Experimentally, Bi2O3 (β, tetragonal, P-421c) has a band gap of 2.58 eV. With BLYP, we obtain for bismuth oxide (R-3c) a calculated smallest direct gap of 2.811 eV.
Calculations on WCrO4 (Immm) with DFT-r2SCAN yield a magnetic moment of 0.00 μB/atom.
With MACE-MPA-0 (machine-learned potential), we obtain for AlYZn4 (P6/mmm) (remark: without LO-TO splitting) a highest zone-center phonon of 201 cm-1.
Calculations on SrZrN2 (R-3m) with DFT-HSE06 yield a volume of 14.4 Å³/atom.
Calculations on Nb4MoAl (P4/mmm) with rev-vdW-DF2 yield a density of states within about 0.2 eV of the Fermi level of 0.591 states/eV per atom.
With SevenNet-l3i5+D3(BJ) (machine-learned potential), we obtain for palmierite-type Ba3P2O8 (+6.75% shear, axes [1-100] and [11-20]) an energy relative to the unstrained cell of 6.598 meV/atom and a shear stress of 2.122 GPa.
When GaAs (F-43m) is measured, the volume is 22.59 Å³/atom (diffraction). Calculations on wurtzite GaAs (P63mc) with DFT-r2SCAN yield a volume of 22.7 Å³/atom.
With PET-OMAD-S (machine-learned potential), we obtain for SiSO (I212121) a volume of 18.3 Å³/atom.